DFT results

According to DFT-HSE06, ScBi3V2O9 in C2/m has a magnetic moment of 0.13 μB/atom.

At the WC level, the bismuth oxide BiO2 in #15 shows a computed band gap of 1.13 eV. In experiments on it, the band gap is 2.0 eV (powder).

According to r2SCAN+rVV10, the yttrium iridium telluride Y4IrTe3 in #65 has a density of states within about 0.2 eV of the Fermi level of 0.661 states/eV per atom.

At the DD-RSH-CAM level, the cesium rubidium lanthanum oxide CsRbLa2O4 in #187 shows a computed band gap of 5.65 eV.

At the r2SCAN+D3(BJ)-ATM level, Zr4N2O5 in #108 shows a volume of 11.9 Å³/atom.

At the rev-vdW-DF2 level, Sn3TiS5Te3 in #156 shows a volume of 25.4 Å³/atom.

At the DD-RSH-CAM level, the potassium manganese oxide K3MnO4 in #121 shows a largest spin moment on one atom of 2.651 μB.

At the BEEF-vdW level, BaCaAg2As2 in P-3m1 (-1.5% uniaxial strain along [11-20]) shows an energy relative to the unstrained cell of 1.432 meV/atom and a uniaxial stress, positive in tension of -1.179 GPa.

According to MEAM (force field), intermetallic CrCo2Ni9 in #123 has a volume of 11.0 Å³/atom.

At the SevenNet-l3i5 (machine-learned potential) level, intermetallic SrGa6 in #221 shows a volume of 29.6 Å³/atom.

At the r2SCAN+rVV10 level, SnBr2 in Pnma (+1.5% uniaxial strain along [001]) shows a computed smallest direct gap of 2.704 eV. As measured, unstrained SnBr2 (Pnma) has a band gap of 3.4 eV.

According to DFT-HSE06, AlCu2BS4 in #1 has a volume of 16.3 Å³/atom.

According to DFT-r2SCAN, Ge5Si8C in #160 has a density of states within about 0.4 eV of the Fermi level of 0.051 states/eV per atom.

According to DFT (LDA), γ′-AlNi3 in #221 ((001)-plane biaxial strain: +2%) has a magnetic moment of 0.11 μB/atom. Experiment gives unstrained AlNi3 (L12, Pm-3m) a saturation moment per atom of 0.0575 μB.

At the M06-SX level, the molybdenum oxide MoO3 in #113 shows a computed smallest direct gap of 2.754 eV and a median energy of the optical transitions of 6.407 eV. Experimentally, MoO3 (orthorhombic alpha-MoO3, Pnma) has a smallest direct gap of 3.2 eV (nanostructure, diffuse reflectance spectroscopy).

At the DFT-PBEsol level, intermetallic La4Ag2PbGa in #166 (uniaxial [11-20] strain of +2.4%) shows a volume of 27.5 Å³/atom.

According to DFT-HSE06, SrZnGe2O6 in R-3 has a computed band gap of 4.81 eV.

According to DFT-PBEsol, Ti3Co3Al2 in R32 has a density of states within about 0.2 eV of the Fermi level of 0.943 states/eV per atom.

At the optB86b-vdW level, intermetallic Nb10Pb7 in #162 (remark: doubtful: it includes the strain energy of another functional's geometry) shows a formation energy of 0.29 eV/atom.

At the GW (G0W0 from HSE06) level, GeCl3 in #148 (at 1 GPa) shows a computed smallest direct gap of 6.928 eV and a median energy of the optical transitions of 12.28 eV.

According to DFT-r2SCAN, the ruthenium nickel aluminum silicide Ru2Ni3Al3Si2 in #38 has a lattice constant a of 2.922 Å, a lattice constant b of 4.041 Å, a lattice constant c of 20.28 Å, a density of 7.145 g/cm³, a mean distance to the nearest neighbour of 2.444 Å and a shortest distance from Al to its first shell of neighbours of 2.494 Å.

At the HLE17 level, C5FeO5 in #15 (at 3 GPa) shows an electron effective mass of 3.90 m_e.

At the PET-OMat-S (machine-learned potential) level, Au2Ba2Te2Se in #12 shows a shear modulus (Hill average) of 6.82 GPa, a Young's modulus (Hill average) of 18.89 GPa, a Poisson's ratio (Hill average) of 0.386, a longitudinal speed of sound in a polycrystal of 2.362 km/s, a transverse speed of sound in a polycrystal of 1.020 km/s and an elastic Debye temperature of 103.6 K.

At the RS-DDH level, C18H4Cl4As4S4 in P-1 shows a computed band gap of 2.08 eV.

At the DFT-r2SCAN level, the rubidium lithium yttrium chloride RbLi2YCl6 in #148 (fixed RbLi2BiCl6 cell) shows a computed band gap of 5.86 eV.

At the DFT-PBEsol level, CuAuBrI in #156 shows a formation energy of -0.12 eV/atom.

According to r2SCAN+D3(BJ), the hafnium titanium telluride HfTi2Te6 in #162 (P-31m-ordered, unlike-pair fraction 33%) has a formation energy of -0.88 eV/atom.

According to DFT-r2SCAN, the copper chromium oxide CuCrO4 in #63 (uniaxial [100] strain of +1.6%) has a magnetic moment of 0.17 μB/atom.

At the DFT-PBEsol level, intermetallic Pt10NiPd in #10 shows a computed band gap of 0.00 eV.

At the PBEsol+DMFT level, the cesium scandium manganese chloride CsScMnCl6 in #149 shows a largest lasting moment of a d shell in the paramagnet of 4.874 μB and a largest instantaneous moment of a d shell of 4.887 μB.

At the HSEsol level, the niobium molybdenum chromium carbide NbMoCr3C2 in #8 (uniaxial [001] strain of +1%) shows a computed band gap of 0.00 eV.

According to DFT-r2SCAN, intermetallic Zn2InBi2 in #139 (fixed Zn2InSb2 cell) has a density of states within about 0.2 eV of the Fermi level of 0.337 states/eV per atom.